Simulation summary

| formula | symmetry | case | measured | theory | remark | result |
|---|---|---|---|---|---|---|
| monoclinic RbYTe2O6 | P21/c | - | RbYTe2O6 (Pnma): volume 17.90 Å³/atom (298 K, diffraction) | r²SCAN | - | mean atomic volume 18.3 A^3/atom |
| tetragonal ZnCu2Br4 | P-42m | - | - | r²SCAN | without LO-TO splitting | highest optical phonon frequency at Γ 205 cm^-1 |
| orthorhombic Al2NiMo2B2 | Cmmm | - | - | PBEsol, Reuss's bound at 300 K | - | Reuss lower bound on the bulk modulus at T = 300 K from GGA-PBEsol 211.4 GPa |
| Ni3CdBiS2 | R-3m | - | - | r²SCAN | - | magnetic moment per atom 0.00 μB/atom |
| tetragonal magnesium silver antimonide | I-4c2 | - | - | r²SCAN | - | volumetric mass density 6.27 g cm⁻³; E_hull (compound itself excluded from the hull) 23 meV atom⁻¹; cohesive energy 2.64 eV/atom |
| cubic NbTl3Te4 | I-43m | gap: HSE06, wavelength: 589, thickness: 500 | - | an independent-particle absorption spectrum (r2SCAN+rVV10, shifted to HSE06's gap) | - | theoretical offset of the absorption edge above Eg 0.02 eV; polarization anisotropy of the absorption onset 0.00 eV; optical absorption coefficient α at 589 nm 4.83 per μm; maximum theoretical power conversion efficiency (PCE) of a solar absorber layer 500 nm thick 25.5 % |
| Ba2PbZrO6 | R-3 | - | - | r²SCAN | - | E_form -2.76 eV/atom |
| EuRu4P12 | Im-3 | - | - | PBEsol, quasi-harmonic to first order | - | αL (directional mean, 300 K, PBEsol) 6.5 ppm/K; average linear thermal expansion coefficient from 300 to 1000 K calculated with PBEsol 7.5 ppm/K; thermodynamic Gruneisen parameter γth from PBEsol at T = 300 K 1.44; PBEsol temperature derivative of pressure at constant volume at 300 K 3.36 MPa/K |
| orthorhombic Zn2NiLi6Si3 | Imm2 | wavelength: 555, thickness: 10 | - | PBEsol, from the optical spectrum | - | intraband plasma frequency 5.15 eV |
| trigonal Ga2MgAs2S4 | P-3m1 | - | - | HSE | - | theoretical smallest direct band-gap energy Eg,dir 1.59 eV |
| orthorhombic barium chlorite | Imm2 | - | - | r2SCAN, of the electrons alone, at long wavelengths | - | refractive index 1.657; birefringence Δn 0.270 |
| monoclinic ZnCsAs | C2/m | - | - | r2SCAN+rVV10 | - | magnetic moment per atom 0.00 μB/atom |